First-principles data

PET-OMAD-S (machine-learned potential) run on Ca2HgNAs (P4/mmm), on the lattice of Ca2HgNSb (remark: without LO-TO splitting) finished: ω_max(Γ) = 468 cm^-1
DFT (r2SCAN) run on YCu2Ge2 (I4/mmm) finished: calculated band gap = 0.0 eV
SCAN run on CaAgCdSi2 (I-4m2) finished: density of electronic states g(E) within roughly 0.2 eV on either side of the Fermi level = 0.174 states/eV per atom
DFT (r2SCAN) run on Ti3WN2 (Imm2) finished: intrinsic resistivity at 300 K = 76 μΩ-cm
OFR2 run on ZrCu2Si2 (I4/mmm) (remark: doubtful: it includes the strain energy of another functional's geometry) finished: heat of formation = -0.5 eV per atom
DFT (PBEsol) run on Zr4PdAg (Cmmm) (remark: without LO-TO splitting) finished: ω_max(Γ) = 218 cm^-1
DFT (PBEsol) run on InBN2 (P-4m2) finished: hole eff. mass (directional harmonic avg.) = 0.293 m0, Hill shear modulus = 113.6 GPa, Hill-averaged Young's modulus = 290.6 GPa, C11 = 397.7 GPa, C12 = 73.37 GPa
GFN1-xTB (tight binding) run on GeBi2Te4 (R-3m), on the lattice of SnBi2Te4 (remark: without LO-TO splitting) finished: ω_max(Γ) = 183 cm^-1; vs lab value: unstrained GeBi2Te4 (R-3m): highest zone-centre phonon 152 cm⁻¹ (single crystal, 300 K, Raman scattering)
DFT (r2SCAN) run on Mg3SnTe4 (R-3m) finished: heat of formation = -0.8 eV per atom
SevenNet-0 (machine-learned potential) run on PdSbAs (Pmn21) (remark: doubtful: it relaxed to a cell whose proportions differ from the given one's by over 8%) finished: lowest zone-centre optic mode frequency (negative when imaginary) = 32.09 cm^-1
DFT (r2SCAN) run on NiGeO3 (R3c), on the lattice of NiSnO3 finished: lowest zone-centre optic mode frequency (negative when imaginary) = 106.6 cm^-1
hybrid DFT (HSE06) run on Pd2ZnAl (P4/mmm) finished: calculated band gap = 0.0 eV